SevenNet-0 (machine-learned potential) run on HfZrCu6B (space group P4mm) finished: isotropic shear modulus μ (Hill approximation) = 33.13 GPa, VRH-averaged elastic modulus E = 91.97 GPa, elastic stiffness constant C11 = 169.2 GPa, elastic stiffness constant C12 = 112.0 GPa, elastic stiffness constant C13 = 120.6 GPa, elastic stiffness constant C33 = 194.6 GPa
GFN1-xTB (tight binding) run on bismuth telluride (space group R-3m) finished: isotropic shear modulus μ (Hill approximation) = 20.56 GPa, VRH-averaged elastic modulus E = 56.00 GPa, elastic stiffness constant C11 = 96.38 GPa, elastic stiffness constant C12 = 39.22 GPa, elastic stiffness constant C13 = 63.51 GPa, elastic stiffness constant C33 = 87.26 GPa; vs experiment: shear modulus 18 GPa (polycrystal, 300 K, resonant ultrasound), Young's modulus 32.4 GPa (single crystal, bulk, nanoindentation), C11 68.5 GPa (280 K, ultrasound), C12 21.8 GPa (280 K, ultrasound), C13 27 GPa (280 K, ultrasound), C33 47.7 GPa (280 K, ultrasound)
PBEsol run on TlAlPAs (space group R3m) finished: isotropic shear modulus μ (Hill approximation) = 31.67 GPa, VRH-averaged elastic modulus E = 81.35 GPa, elastic stiffness constant C11 = 112.9 GPa, elastic stiffness constant C12 = 42.46 GPa, elastic stiffness constant C13 = 34.04 GPa, elastic stiffness constant C33 = 118.7 GPa
SevenNet-l3i5 (machine-learned potential) run on Pb2AlTaO6 (space group P4/mmm) finished: isotropic shear modulus μ (Hill approximation) = 95.13 GPa, VRH-averaged elastic modulus E = 240.7 GPa, elastic stiffness constant C11 = 313.1 GPa, elastic stiffness constant C12 = 104.1 GPa, elastic stiffness constant C13 = 112.3 GPa, elastic stiffness constant C33 = 259.7 GPa